Simulation summary

| crystal | space group | case | functional | remark | result | measured |
|---|---|---|---|---|---|---|
| B2 TiCo | Pm$\bar{3}$m | -0.75% strain applied along the [111] axis | PET-OMat-S (machine-learned potential) | - | volume per atom 13.2 A^3/atom | - |
| InGaAsSb | R3m | at 6 GPa | LDA | - | volume per atom 25.2 A^3/atom | - |
| Pb$_{3}$Zr$_{2}$TiO$_{9}$ | Amm2 | - | AM05 | - | hole effective mass m$_{h}$* harmonically averaged over directions 0.570 m₀ | - |
| α-tungsten trioxide | P4/ncc | - | HSE06@PBE | - | calculated min. direct gap 2.197 eV | WO3 (P21/c): smallest direct gap = 3.5 eV (direct optical gap, photoelectrochemical) |
| Eu2Ru6Co9Ga2 | R-3m | - | PBE+U | - | volume per atom 14.3 A^3/atom | - |
| Ti$_{2}$NbAl$_{5}$ | Pmm2 | (100)-plane biaxial strain: -3% | LDA | - | calculated VBM–CBM gap 0.00 eV | - |
| ordered Hf$_{0.25}$Zr$_{0.75}$N | P4/mmm | (001)-plane biaxial strain: +2.4% | PBEsol | doubtful: it includes the strain energy of another functional's geometry | strain energy 41.50 meV per atom | - |
| cubic LaAlO3 | Pm-3m | +2% biaxial strain in the (111) plane, other dimensions held | r2SCAN | - | calculated min. direct gap 3.984 eV | unstrained LaAlO3 (R-3c): band gap = 5.6 eV (single crystal, optical measurement) |
| lithium formate monohydrate (LiCH$_{3}$O$_{3}$) | - | P = 2 GPa | PBE+D3(BJ) | - | volume per atom 8.8 A^3/atom | - |
| Ga4PAs3 | Amm2 | +1.2% uniaxial strain along [100] | PBE | - | calculated min. direct gap 0.366 eV | Ga4PAs3 (alloy, F-43m): band gap = 1.72 eV (film, photoluminescence) |
| AuZn$_{2}$Sn$_{2}$ | Ccc2 | -0.75% strain applied along the [010] axis | PBE | - | density of electronic states g(E) within roughly 0.2 eV on either side of the Fermi level 0.406 states/eV per atom; uniaxial stress (tension positive) -0.331 GPa | - |
| ordered WS$_{1.5}$Se$_{0.5}$ | Pmm2 | +2% strain applied along the [001] axis | PBE+D3(BJ) | - | strain energy 4.869 meV per atom; uniaxial stress (tension positive) 4.255 GPa | - |
| In$_{2}$AlAs$_{3}$ | Cc | - | MACE-MPA-0 (machine-learned potential) | - | ΔE$_{f}$ -0.32 eV per atom | - |
| Ba$_{2}$ZrTaO$_{6}$ | P4/mmm | - | r2SCAN | - | lattice constant a 5.872 Å; cell length c 4.150 Å; density 7.459 g/cc; avg. NN distance r$_{NN}$ 2.220 Å | - |
| Li$_{6}$Pb$_{5}$Al | P3m1 | - | PBEsol | doubtful: it includes the strain energy of another functional's geometry | ΔE$_{f}$ -0.21 eV per atom | - |
| ordered W$_{0.5}$Mo$_{0.5}$S$_{2}$ | Pm | (001)-plane biaxial strain: +2.25% | GFN1-xTB (tight binding) | - | volume per atom 17.8 A^3/atom | - |
| VSnTe$_{4}$ | P3m1 | ferromagnetic (0001) sheets with alternating magnetization | PBE+D3(BJ) | - | lattice constant a 3.942 Å; cell length c 12.34 Å; density 6.799 g/cc; avg. NN distance r$_{NN}$ 2.832 Å | - |
| Sn$_{5}$Ge$_{4}$C | R3m | - | GFN1-xTB (tight binding) | - | bulk modulus B$_{0}$ 68 GPa | - |
| vanadium nitride | I4/mmm | - | PET-OMat-S (machine-learned potential) | - | highest phonon frequency at q = 0 for the cell used in the calculation 536.3 1/cm | - |
| FePtPdNi | Cmmm | - | LAK | - | density of electronic states g(E) within roughly 0.2 eV on either side of the Fermi level 0.690 states/eV per atom; DOS spin polarization near E$_{F}$ -57.06 %; maximum spin magnetic moment on a single atom 3.364 μB | - |
| Zn$_{6}$WTeN$_{8}$ | Pm | +2.4% strain applied along the [001] axis | LAK | - | strain energy 4.519 meV per atom; uniaxial stress (tension positive) 4.828 GPa | - |
| TiCl4 | P2/c | - | rev-vdW-DF2 | doubtful | hole effective mass m$_{h}$* harmonically averaged over directions 2.133 m₀ | - |
| Hg$_{3}$S$_{2}$Se | P3m1 | at the lattice parameters of Cd$_{3}$S$_{2}$Se | LDA | without LO-TO splitting | highest phonon wavenumber at q = 0 (without LO–TO splitting) 297 1/cm | - |
| Co$_{2}$PtNiSi$_{4}$ | Pm | (010)-plane biaxial strain: +1% | vdW-DF-C09 | - | density of electronic states g(E) within roughly 0.2 eV on either side of the Fermi level 0.335 states/eV per atom; strain energy 1.274 meV per atom; average in-plane stress (σ$_{xx}$ + σ$_{yy}$)/2 (tensile > 0) 1.433 GPa | - |
| trigonal Te | P3221 | - | SevenNet-0 (machine-learned potential) | doubtful: it relaxed to a cell whose proportions differ from the given one's by over 8% | volume per atom 32.7 A^3/atom | volume = 33.99 Å³/atom (diffraction) |
| PbTiBr$_{6}$ | R3 | - | LDA | doubtful: it includes the strain energy of another functional's geometry | ΔE$_{f}$ -1.36 eV per atom | - |
| CuZn$_{2}$O$_{3}$ | P6$_{3}$mc | - | PBE | - | ΔE$_{f}$ -1.07 eV per atom | - |
| zinc selenide | P4/nmm | (001)-plane biaxial strain: +1.5% | r2SCAN+D3(BJ) | - | volume per atom 22.3 A^3/atom | unstrained ZnSe (F-43m): volume = 22.55 Å³/atom (diffraction) |
| silicon carbide | P3m1 | - | r2SCAN+D3(BJ) | - | calculated VBM–CBM gap 0.00 eV | SiC (6H): band gap = 3.0 eV (indirect, approximate) |
| Ge$_{2}$As$_{2}$Te$_{5}$ | P$\bar{3}$m1 | - | GW (G0W0@PBE) | doubtful: the k-points may have missed a band edge, or a crossing of bands | calculated VBM–CBM gap 0.36 eV | - |
| LiBiZr$_{2}$O$_{6}$ | P4/mmm | - | SevenNet-l3i5 (machine-learned potential) | - | wavenumber of the lowest-lying optical phonon at the Brillouin zone centre (negative if imaginary) -220.9 1/cm | - |
| HfRhGe | P$\bar{6}$2m | (0001)-plane biaxial strain: -1% | r2SCAN | - | calculated VBM–CBM gap 0.00 eV | - |